| crystal | space group | system | functional | average volume per atom [A^3/atom] | experiment |
|---|---|---|---|---|---|
| BaSrPdO$_3$ | Imm2 | at 6 GPa | PBEsol | 15 | - |
| orthorhombic GeSe | - | - | LDA | 21 | volume 22.91 Å³/atom (diffraction) |
| NbWS$_2$Se$_2$ | P-6m2 | - | GFN1-xTB (tight binding) | 17 | - |
| Si$_2$CGe | P3m1 | at 4 GPa | GFN1-xTB (tight binding) | 16 | - |
| SrCeO$_3$ | P3m1 | -1.5% biaxial strain in the (0001) plane | SevenNet-0 (machine-learned potential) | 16 | - |
| Ru$_3$Co$_5$ | Pmm2 | -1.5% biaxial strain in the (010) plane | LDA | 11 | - |
| ScCrV$_2$O$_8$ | C2/m | - | PBE+U | 13 | - |
| KInSe$_2$ | I-42d | -1% biaxial strain in the (001) plane | PET-OMat-S (machine-learned potential) | 35 | unstrained KInSe2 (C2/c): volume 31.17 Å³/atom (diffraction) |